Simulation summary

Calculations on BaLi2Se2 (I4/mmm) with DFT-PBEsol yield a density of 4.616 g/cm³, an average nearest-neighbour interatomic distance of 2.719 Å, a length of lattice vector a of 4.082 Å, a unit-cell parameter c of 13.35 Å and a mean bond length between the Li site and its 4 nearest neighbours of 2.547 Å.
Calculations on rhombohedral InGaO$_{3}$ (R3c) ((10$\bar{1}$0)-plane biaxial strain: +1%) with DFT-PBEsol yield an electron effective mass of 0.17 m_e.
Calculations on hexagonal Mn$_{3}$Pt$_{3}$SbP$_{2}$ (P$\bar{6}$) with DFT-PBEsol yield a net magnetization of 1.22 Bohr magnetons per atom.
Calculations on GaYBi2 (P3m1) with SCAN (remark: doubtful) yield an average DOS within approximately ±0.2 eV of the Fermi level of 0.067 states/eV per atom.
With DFT-PBE, we obtain for δ-TiH$_{2}$ a length of lattice vector a of 4.422 Å, a density of 3.831 g/cm³ and an average nearest-neighbour interatomic distance of 1.915 Å. In experiments on TiH2 (Fm-3m), a = 4.461 Å (fcc, made under electron beam, 1 Mrad/s, X-ray diffraction) and the density is 3.752 g/cm³ (fcc).
Calculations on trigonal TiSn$_{3}$Se$_{8}$ (P$\bar{3}$m1) (-1% uniaxial strain parallel to [1$\bar{1}$00]) with PBE+D3(BJ) yield a mean atomic volume of 24.3 Å^3/atom.
Calculations on TaAsCl (P-3m1) with PBE+D3(BJ) yield a formation energy from the elements of -0.47 eV/atom.
Calculations on tetragonal ordered Mg$_{0.5}$Cd$_{0.25}$Zn$_{0.25}$Se (P4/mmm) with r²SCAN+rVV10 (remark: doubtful) yield an average DOS within approximately ±0.2 eV of the Fermi level of 0.063 states/eV per atom.
With DFT (LDA), we obtain for mawbyite (H$_{2}$PbFe$_{2}$As$_{2}$O$_{10}$) (remark: doubtful) a formation energy from the elements of -1.40 eV/atom.
Calculations on β-tin Si (-2.4% uniaxial strain parallel to [110]) with GFN1-xTB (tight binding) yield a lowest zone-center optical phonon frequency (negative if imaginary) of 137.7 1/cm.
With DFT-PBEsol, we obtain for monoclinic Pt$_{3}$CoGeSi$_{3}$ (Pm) a mean atomic volume of 14.3 Å^3/atom.
With DFT-PBEsol, we obtain for MgZnSSe (R3m) a mean atomic volume of 18.0 Å^3/atom.
Calculations on orthorhombic GeS (Cmcm) with DFT (LDA) yield a mean atomic volume of 18.4 Å^3/atom. Experimentally, GeS (Pnma) has a volume of 20.54 Å³/atom (diffraction).
Calculations on orthorhombic ordered CdSe$_{0.25}$Te$_{0.75}$ (Pmm2) with DFT-PBEsol yield a mean atomic volume of 32.6 Å^3/atom.
With DFT-PBEsol, we obtain for tetragonal ordered Mg$_{0.5}$Cd$_{0.25}$Zn$_{0.25}$O (P4mm) a formation energy from the elements of -1.92 eV/atom.
Calculations on trigonal GaBN$_{2}$ (P3m1) ((0001)-plane biaxial strain: +1.6%) with DFT-PBEsol yield a calculated energy band gap of 3.07 eV.
With DFT-PBEsol, we obtain for LiRhO₂ (R3̄m) (constrained to the LiCoO₂ lattice) a G$_{H}$ of 86.15 GPa, a VRH Young's modulus of 233.0 GPa, an elastic stiffness constant C$_{11}$ of 403.7 GPa, an elastic stiffness constant C$_{12}$ of 236.1 GPa and an elastic stiffness constant C$_{13}$ of 204.5 GPa.
Calculations on HfZrW4 (F-43m) with WC yield a calculated energy band gap of 0.00 eV.
Calculations on tetragonal RbMn$_{2}$AsSe (I$\bar{4}$m2) with DFT-PBEsol (remark: not the ground state) yield a net magnetization of 1.67 Bohr magnetons per atom.
With DFT-r2SCAN, we obtain for tetragonal ordered Nb$_{0.5}$Ta$_{0.5}$C (P4/mmm) a density of 11.04 g/cm³, an average nearest-neighbour interatomic distance of 2.237 Å, a length of lattice vector a of 3.164 Å, a unit-cell parameter c of 4.473 Å and a mean bond length between the Nb site and its 6 nearest neighbours of 2.237 Å.
Calculations on orthorhombic Cu$_{2}$FeSiTe$_{4}$ (Fmm2) ((001)-plane biaxial strain: +0.8%) with DFT-PBEsol yield a net magnetization of 0.00 Bohr magnetons per atom.
With SevenNet-0 (machine-learned potential), we obtain for orthorhombic TaNbO$_{5}$ (Pmc2$_{1}$) ((010)-plane biaxial strain: -1.5%) a strain energy per atom of 1.419 meV per atom and an average in-plane normal stress (+ tensile, − compressive) of -0.842 GPa.
Calculations on rutile-type CaCl$_{2}$ with DFT-PBE yield a mean atomic volume of 29.2 Å^3/atom. Experiment gives CaCl2 (Pnnm) a volume of 28.09 Å³/atom (diffraction).
Calculations on andalusite (Al$_{2}$SiO$_{5}$) with DFT-PBE yield a calculated energy band gap of 4.84 eV. Experimentally, Al2SiO5 (Pnnm) has a band gap of 9.2 eV (andalusite, 300 K, normal-incidence specular reflectance).
With DFT-PBE, we obtain for Mg2Hf3O8 (P63mc) a formation energy from the elements of -3.22 eV/atom.
With SevenNet-0 (machine-learned potential), we obtain for monoclinic ZrSnGe$_{4}$Si$_{2}$O$_{16}$ (Cm) (-1.6% uniaxial strain parallel to [001]) a mean atomic volume of 10.0 Å^3/atom.
With DFT (LDA), we obtain for tetragonal Nb$_{2}$Cr$_{2}$CN (P4mm) ((001)-plane biaxial strain: -2.25%) an average DOS within approximately ±0.2 eV of the Fermi level of 0.346 states/eV per atom, a strain energy per atom of 26.66 meV per atom and an average in-plane normal stress (+ tensile, − compressive) of -18.36 GPa.
With RPBE, we obtain for CsCl-type RuAl a calculated energy band gap of 0.00 eV. Experiment gives it a band gap of 0 eV (metallic, no gap).
With PET-OMat-S (machine-learned potential), we obtain for orthorhombic ordered In$_{0.6}$Al$_{0.4}$As$_{0.4}$Sb$_{0.6}$ (Imm2) a formation energy from the elements of -0.17 eV/atom.
Calculations on zinc-blende CdS (+0.75% uniaxial strain parallel to [111]) with RPBE yield a mean atomic volume of 27.2 Å^3/atom. Experiment gives unstrained CdS (F-43m) a volume of 24.81 Å³/atom (diffraction).
With DFT-PBE, we obtain for a free-standing 2D crystal of CoSb$_{2}$Te$_{4}$ (-1.5% in-plane biaxial strain) a near-E$_{F}$ spin polarization of 57.58 %, a max. atomic spin moment m$_{s}$ of 0.884 μ_B, a strain energy per atom of 3.596 meV per atom and a mean normal membrane stress (tension positive) of -1.841 N/m.
Calculations on monoclinic La$_{4}$AgAlSn$_{2}$ (C2/m) with DFT-PBEsol yield a mean bond length between the La site and its 15 nearest neighbours of 3.586 Å.